Computed values

K₂CdSiSe₄ in I4̄2m
functional: PET-OMAD-S (machine-learned potential)
remark: doubtful: the cell is unstable against strain in DFT
elastic stiffness c11: 32.07 GPa
elastic stiffness c12: 29.09 GPa
elastic stiffness c13: 21.29 GPa
elastic stiffness c33: 62.99 GPa
elastic stiffness c44: -21.78 GPa

CaSiN₂ in I4̄2d
functional: r²SCAN
electron effective mass: 1.33 m0

NiAu2Zn3 in P4/mmm
functional: GGA-PBEsol
lowest Γ-point phonon frequency excluding acoustic modes (imaginary reported as negative): 54.30 1/cm

delafossite AgAlO2 in R-3m, at 3 GPa
functional: GGA-PBEsol
atomic volume: 10.8 A^3/atom
observed: AgAlO2 (P63/mmc) at ambient pressure: volume 11.09 Å³/atom (diffraction)

Sc6Co3InGa2 in Cmmm
functional: GGA-PBEsol
E_form: -0.48 eV/atom

TaVPt2 in Fmmm
functional: HSE
atomic volume: 15.0 A^3/atom

CuAlSn₂O₆ in R3
functional: r2SCAN+rVV10
remark: doubtful: the average over energy may be far from the value at the Fermi level itself, and can even change the other way
DOS within ~0.2 eV of E_F: 0.644 states/eV per atom

Au2In2B in Immm
functional: r²SCAN
theoretical density: 10.86 g/cc
⟨d_NN⟩: 2.490 Å
a-axis lattice constant: 2.967 Å
cell parameter along the b axis: 7.333 Å
length of lattice vector c: 8.920 Å
average Au-site bond length (2 nearest neighbors): 2.172 Å

Y3ScO in Pm-3m
functional: GGA-PBEsol
Poisson's ratio ν_H in the Hill approximation: 0.313

Hg₂GeTe₄ in I4̄
functional: MACE-MPA-0+D3(BJ) (machine-learned potential)
remark: without LO-TO splitting
ω_max(Γ): 199 1/cm

GaS in R3m
functional: LDA
remark: doubtful: it includes the strain energy of another functional's geometry
E_form: -0.72 eV/atom
observed: GaS (P63/mmc): formation enthalpy -196 kJ/mol

ZrMoN in P4/nmm, -1% axial strain in the [110] direction
functional: TM
DOS within ~0.2 eV of E_F: 0.427 states/eV per atom